Calculated properties

Task: estimate the PBE+D3(BJ) result for a substitutional gallium impurity at the niobium site in ordered Ta₀.₅Nb₀.₅SeTe (space group No. 187) (1/4 substitution).
Answer: density of states within about 0.4 eV of the Fermi level 0.726 states/eV per atom

Q: What does DFT (PBEsol) give for TiWPd2Si4 (space group P4/mmm)?
A: The density of states within about 0.4 eV of the Fermi level is 0.497 states/eV per atom.

Q: What does r2SCAN meta-GGA give for a neutral tin-on-silicon antisite defect (next to 1 Ge and 3 Sn) in ordered Sn₀.₂₅Ge₀.₃₇₅Si₀.₃₇₅ (space group No. 6) (periodic cell with 32 atoms)?
A: The density of states within about 0.4 eV of the Fermi level is 0.076 states/eV per atom.

As measured, YS (Fm-3m) has a shear modulus of 48.9 GPa (from the elastic constants, on a single crystal), a Young's modulus of 125.5 GPa (single crystal, isotropic average of ultrasonic single-crystal elastic constants), a C11 of 250 GPa, a C12 of 20 GPa and a C44 of 30 GPa.
Task: estimate the AM05 result for rock salt yttrium monosulfide (space group No. 225).
Answer: density of states within about 0.4 eV of the Fermi level 0.436 states/eV per atom, shear modulus (Hill average) 47.19 GPa, Young's modulus (Hill average) 122.6 GPa, elastic constant C11 261.6 GPa, elastic constant C12 21.85 GPa and elastic constant C44 22.30 GPa